Calculated properties

When cubic Co2AgSn (space group Fm-3m) is calculated with DFT (PBE) (remark: not the ground state), the volume is 14.7 A^3/atom.
When trigonal ZrSi5C6 (space group P3m1) is calculated with DFT (PBEsol), the formation energy is -0.14 eV/atom.
When orthorhombic Hf3MoN2 (space group Imm2) is calculated with DFT-LDA, the formation energy is -1.31 eV/atom.
We ran hybrid DFT (HSE06) on a sheet of GeBi2Te4 (-0.5% biaxial strain in its plane) and found that its computed electronic band gap is 0.74 eV.
When trigonal HfTi3AlN3 (space group P-3m1) (uniaxially strained by +0.5% along [0001]) is calculated with DFT (PBE), the volume is 12.1 A^3/atom.
Experimentally, Mn3AlC (Pm-3m) has a net moment of 0.72 μB/atom (extrapolated to 0 K, from the saturation magnetisation, on an induction-melted alloy). When Mn3AlC (space group Pm-3m) is calculated with DFT (r2SCAN), the net spin moment is 1.85 μB per atom.
We ran DFT (PBEsol) on Ru5PdGe2Si (space group Amm2) (at 3 GPa) and found that its electronic density of states near the Fermi level (within about 0.2 eV) is 0.838 states/eV per atom.
We ran DFT (PBEsol) on hexagonal WC (space group P-6m2) (in the unit cell of WN) and found that its avg. NN distance r_NN is 2.182 Å and its average distance from the C site to its 6 nearest neighbors is 2.182 Å.